Simulation summary

| crystal | symmetry | system | method | volume per atom [Å^3/atom] | observed |
|---|---|---|---|---|---|
| hexagonal CdKSn | P6$_{3}$/mmc | - | DFT (LDA) | 26.6 | - |
| tetragonal Fe$_{2}$GeO$_{5}$ | I4$_{1}$/amd | - | r2SCAN+U | 12.1 | - |
| monoclinic Be$_{2}$CrF$_{6}$Hg | C2/m | - | r2SCAN+U | 14.8 | - |
| tetragonal KLaO$_{6}$Ti$_{2}$ | I-42m | - | DFT-HSE06 | 11.8 | - |
| NiAs-type titanium monotelluride | - | - | DFT-PBEsol | 20.4 | volume = 20.34 Å³/atom (diffraction) |
| CsCl-type thallium(I) iodide | - | - | r2SCAN+rVV10 | 36.7 | volume = 36.99 Å³/atom (diffraction) |
| cubic CdHg$_{3}$ | Fm-3m | - | DFT-r2SCAN | 25.0 | - |
| rhombohedral Cu$_{2}$NiS$_{5}$Sn | R3m | - | DFT-r2SCAN | 18.6 | - |
| CaMnP2 | P2_1/m | - | DFT-r2SCAN | 19.1 | - |
| trigonal CrLiTe$_{2}$ | P-3m1 | - | DFT-PBE | 23.3 | - |
| Eu$_{3}$AsN | #221 | - | DFT-r2SCAN | 23.8 | - |
| Cu3UO6 | R-3 | - | r2SCAN+U | 12.0 | - |
| KPt2B2 | Fddd | - | DFT-PBE | 16.2 | - |
| PdCl2 | Pnnm | - | DFT-PBE | 32.3 | - |
| orthorhombic silyl fluoride | Cmc2$_{1}$ | - | rev-vdW-DF2 | 13.6 | - |
| tetragonal CdMg$_{2}$Sb$_{2}$ | P-4m2 | - | r2SCANh | 29.2 | - |
| SrY2Sc2O7 | I4/mmm | - | DFT-r2SCAN | 13.5 | - |
| URe2 | Cmcm | - | DFT-PBE | 18.1 | volume = 18.12 Å³/atom (diffraction) |
| A15 AlV$_{3}$ | - | spin-unpolarized | DFT-r2SCAN | 13.7 | - |
| Cs2OsCl4F2 | I4/mmm | - | r2SCAN+rVV10 | 27.2 | - |
| CaIrZn2 | Cmcm | - | DFT-r2SCAN | 18.9 | - |
| monoclinic barium chromate | P2$_{1}$/m | spin-unpolarized | DFT-PBE | 16.1 | BaCrO4 (Pnma): volume = 15.38 Å³/atom (diffraction) |
| monoclinic Na$_{2}$O$_{6}$TcW | P2$_{1}$/m | - | r2SCAN+rVV10 | 11.1 | - |
| orthorhombic BiCs$_{2}$Li | Cmcm | - | HSEsol | 43.9 | - |